Simulation summary

LDA gives NbTaTiC3 in I4mm a N(E) within ~0.4 eV of E_F of 0.332 states/eV per atom.
GGA-PBEsol gives the (11-20) surface of Zn2SeTe in R3m (6.2 Å film) a calculated VBM–CBM gap of 1.62 eV. Experimentally, bulk ZnSe0.5Te0.5 (alloy, F-43m) has a band gap of 2.3 eV.
vdW-DF-C09 predicts that MoW in Cmmm (remark: doubtful) has a N(E) within ~0.4 eV of E_F of 0.556 states/eV per atom.
GGA-PBEsol gives the Br_S defect in ZnCdSSe in R3m (14.3% Br) a calculated maximum gap around the Fermi energy of 0.959 eV and a calculated HOMO-LUMO energy gap ΔE_HL of 0.000 eV. In the lab, Cd0.5Zn0.5S0.5Se0.5 (wurtzite, P63mc) shows a band gap of 2.45 eV (film, 300 K, optical transmission).
GGA-PBEsol gives Ti3ZrO8 in Cm a unit cell dimension a of 10.55 Å, a unit-cell edge length b of 3.837 Å and a length of lattice vector c of 7.650 Å.
LDA predicts that the Ga_Si defect (site 6 of 7) in NbSi7C8 in P3m1 (14.3% Ga) has a N(E) within ~0.4 eV of E_F of 0.157 states/eV per atom.
GGA-PBE gives Hf3CN2 in P-3m1 an incompressibility of 257 GPa.
Buckingham (force field) gives TiO2 in Pnma an average volume per atom of 17.1 Å3/atom. Experiment gives TiO2 (P42/mnm) a volume of 10.39 Å³/atom (300 K, diffraction).